First-principles data

Formula & Space group & System & experiment & Theory & Remark & Result \\
\hline
In$_4$AlGa$_3$P$_6$As$_2$ & Pm, no. 6 & (001)-plane biaxial strain: -0.8% & - & GFN1-xTB (tight binding) & - & atomic volume 24 Å³/atom \\
ReTaAs$_3$ & Cm, no. 8 & - & - & SevenNet-l3i5 (machine-learned potential) & without LO-TO splitting & highest-frequency Γ mode without LO–TO splitting 275 1/cm \\
AlGaP$_2$ & P3m1, no. 156 & (0001)-plane biaxial strain: +1% & - & PBE+D4 & - & harmonic mean of the directional hole effective masses 0.336 m_e \\
NaMgLaMoO6 & F-43m & - & - & HSE06@PBE & - & theoretical min. direct gap 3.799 eV \\
Al$_4$Se$_3$S & P-6m2, no. 187 & - & - & PBE+D3(BJ) & - & ρ$_{calc}$ 3.301 g/cm3; average nearest-neighbour interatomic distance 2.418 Å; lattice parameter a 3.684 Å; mean Al-site bond distance (CN = 4) 2.454 Å \\
RbKRhF$_6$ & F-43m, no. 216 & under uniaxial strain of -0.75% in the [001] direction & - & DFT-PBEsol & - & atomic volume 16 Å³/atom \\
HfVN$_2$ & P-3m1, no. 164 & - & - & DFT-PBE & - & ρ$_{calc}$ 9.979 g/cm3; average nearest-neighbour interatomic distance 2.183 Å; lattice parameter a 3.012 Å; lattice parameter c 5.452 Å; mean V-site bond distance (CN = 6) 2.156 Å \\
TaTiNb2Cu4 & P4mm & at 4 GPa & - & DFT-r2SCAN & - & lattice parameter a 3.161 Å; lattice parameter c 11.62 Å; ρ$_{calc}$ 9.563 g/cm3; average nearest-neighbour interatomic distance 2.599 Å; min. Cu–1NN distance 2.544 Å; longest Cu bond length in the first coordination shell 2.689 Å \\
MgIn & Pm-3m, no. 221 & - & MgIn (P4/mmm): volume = 23.03 Å³/atom (diffraction) & DFT-PBEsol & - & atomic volume 23 Å³/atom \\
hawleyite (CdS) & - & - & band gap = 2.42 eV (sphalerite, 298 K) & DFT-HSE06 & - & theoretical bandgap 1.8 eV \\
TaSeTe & P-6m2, no. 187 & - & - & DFT (LDA) & - & theoretical bandgap 0.0 eV \\
Mg$_3$Zn$_3$S$_5$Se & P3m1, no. 156 & - & - & DFT-PBEsol & - & harmonic mean of the directional hole effective masses 0.420 m_e \\
In$_3$PAs$_2$ & I-4m2, no. 119 & (001)-plane biaxial strain: -1.5% & - & GFN1-xTB (tight binding) & - & ΔE vs. the undeformed cell 2.191 meV/atom; average in-plane normal stress (+ tensile, − compressive) -0.864 GPa \\
Au & Fm-3m & - & volume = 16.88 Å³/atom (293 K, diffraction) & DFT-PBEsol & - & atomic volume 17 Å³/atom \\
α-quartz SiO2 & P3221 & - & - & MACE-MPA-0 (machine-learned potential) & - & energy relative to the P41212 phase 8.87 meV/atom \\
rock-salt ZrN & - & - & - & DFT-PBE & without LO-TO splitting & highest-frequency Γ mode without LO–TO splitting 478 1/cm \\
Cu$_6$CrMn$_2$F$_{18}$ & P-3m1, no. 164 & - & - & PBE+U & - & formation enthalpy -2.2 eV atom⁻¹ \\
In$_6$Se$_7$ & P2$_1$/m, no. 11 & (001)-plane biaxial strain: +1.6% & unstrained In6Se7 (P21): volume = 25.55 Å³/atom (diffraction) & PET-OMAD-S (machine-learned potential) & - & atomic volume 26 Å³/atom \\
ScIn$_2$AlN$_4$ & C2, no. 5 & - & - & r²SCAN+D3(BJ)-ATM & - & harmonic mean of the directional hole effective masses 0.716 m_e; relative energy E$_{rel}$ (reference: Pmmm ordering) -25.51 meV/atom \\
Sr$_2$AlTaO$_6$ & P4/mmm, no. 123 & (110)-plane biaxial strain: -0.75% & - & DFT-r2SCAN & - & lattice parameter a 3.926 Å; lattice parameter c 7.754 Å; ρ$_{calc}$ 6.658 g/cm3; average nearest-neighbour interatomic distance 2.075 Å; min. Ta–1NN distance 1.953 Å; longest Ta bond length in the first coordination shell 1.963 Å \\
ZrSSe & - & nanosheet, biaxially strained in plane by +1.5% & - & DFT-PBEsol & doubtful & E$_{vac}$ − E$_{CBM}$ 5.1 eV \\
AlN & F-43m, no. 216 & under uniaxial strain of +2% in the [001] direction & unstrained AlN (phase not stated): refractive index = 2.2 (single crystal, approximate, nearly constant over 400-600 nm); unstrained AlN (zinc blende, F-43m): electronic permittivity = 4.2 & DFT-r2SCAN & - & frequency of the lowest Γ-point optical mode (negative values denote imaginary frequencies) 652.5 1/cm; average high-frequency dielectric constant 4.270; polarization-averaged long-wavelength refractive index 2.066; birefringence Δn (n$_e$ − n$_o$) -0.002 \\
Sn3S5Se & P3m1 & - & - & r²SCAN+D3(BJ) & - & CBM effective mass 0.42 m_e \\
YAl2GaO6 & R3 & - & - & DFT-r2SCAN & - & theoretical min. direct gap 4.959 eV \\
Sc$_3$Co$_2$Ge$_3$ & Cmcm, no. 63 & (001)-plane biaxial strain: -1% & unstrained Sc3Co2Ge3 (Cmcm): volume = 16.76 Å³/atom (diffraction) & DFT-r2SCAN & - & atomic volume 16 Å³/atom \\
Ag$_2$Cu$_3$ & R-3m, no. 166 & +2.25% shear, axes [1-100] and [0001] & - & DFT-r2SCAN & - & average nearest-neighbour interatomic distance 2.571 Å; min. Ag–1NN distance 2.702 Å; longest Ag bond length in the first coordination shell 3.009 Å \\
NbTiMo2 & Fm-3m & - & - & PET-MAD-S 1.6 (machine-learned potential) & - & formation enthalpy -0.1 eV atom⁻¹ \\
HFeO$_2$ & P-1, no. 2 & P = 4 GPa & HFeO2 (Cmc21) at ambient pressure: volume = 9.31 Å³/atom (diffraction) & DFT-PBEsol & - & atomic volume 8 Å³/atom \\
Zr$_3$Si$_3$N$_8$ & R3, no. 146 & - & - & DFT-PBE & - & formation enthalpy -1.1 eV atom⁻¹ \\
Na$_2$MgF$_4$ & I4/mmm, no. 139 & - & - & DFT-PBEsol & - & Debye temperature from elastic constants 490.5 K \\
SnGeS2 & Cm & - & - & PET-OMat-S (machine-learned potential) & - & atomic volume 23 Å³/atom \\
VAsBr & Cmmm, no. 65 & - & - & DFT-PBE & - & theoretical bandgap 0.0 eV \\